Calculated properties

formula  symmetry  case  functional  remark  result  experiment
Ce3Ga3Ge2O10S3  P-62c  -  GGA-PBE  -  μ_spin(Ce) 0.92 μ_B  -
hexagonal perovskite Ba5Ta4O15  -  -  RPBE  -  high-frequency relative permittivity 4.61  -
CsSmCdSe3  Cmcm  -  rev-vdW-DF2  -  formation energy per atom -1.39 eV/atom  -
C15 LuFe2  Fd-3m  -  HSE06+D3  -  net magnetic moment μ 1.41 Bohr magnetons per atom  saturation moment per atom = 0.99 μB (C15)
MnNi  P4/mmm  -  HSE  -  formation energy per atom -0.43 eV/atom  -
ZrGeO4  I41/a  -  GGA-PBEsol  -  isotropic shear modulus 90.4 GPa; isotropic Young's modulus 239 GPa; ν (polycrystalline) 0.321; single-crystal elastic constant C11 406 GPa; single-crystal elastic constant C12 174 GPa; single-crystal elastic constant C13 136 GPa  -
cubic perovskite KNiF3  -  -  rev-vdW-DF2  in its own antiferromagnetic order  net magnetic moment μ 0.00 Bohr magnetons per atom  -
NiSO4  Cmcm  -  r2SCAN+U  -  μ_spin(Ni) 1.73 μ_B  ordered moment = 2.1 μB (CrVO4 type, for Ni, neutron diffraction)
rutile ZnF2  -  -  HSE  -  computed energy band gap 6.11 eV  band gap = 7.0 eV
MnP-type NiSi  Pnma  -  HSE06+D3  -  formation energy per atom -0.63 eV/atom  formation enthalpy = -89.6 kJ/mol, or -0.464 eV/atom (298 K)
CsBi4Te6  C2/m  on the r2SCAN+rVV10 structure  HSE  -  computed energy band gap 0.71 eV  band gap = 0.1 eV (approximate value)
InSb  -  -  r2SCAN+rVV10  -  formation energy per atom -0.20 eV/atom  formation enthalpy = -30.5 kJ/mol, or -0.158 eV/atom (298.15 K)
IrS2  Pnma  -  DFT-LDA  -  unit-cell parameter a 19.587 Å; b 3.558 Å; c lattice constant 5.569 Å  a = 19.791, b = 3.567, c = 5.624 Å (diffraction, on the paper's own axes)
orthorhombic SmCrO3  -  -  BLYP  -  unit-cell parameter a 5.651 Å; b 7.763 Å; c lattice constant 5.424 Å  a = 5.501, b = 7.645, c = 5.368 Å (polycrystal, 295 K, powder X-ray diffraction, on the paper's own axes)
trigonal Mg3Bi2  -  -  SCAN  -  bulk elastic modulus 41 GPa  bulk modulus = 38.4 GPa (resonant ultrasound spectroscopy)
Ni3Si  Pm-3m  -  PBE0  -  single-crystal elastic constant C33 348 GPa; single-crystal elastic constant C44 142 GPa; single-crystal elastic constant C66 142 GPa  -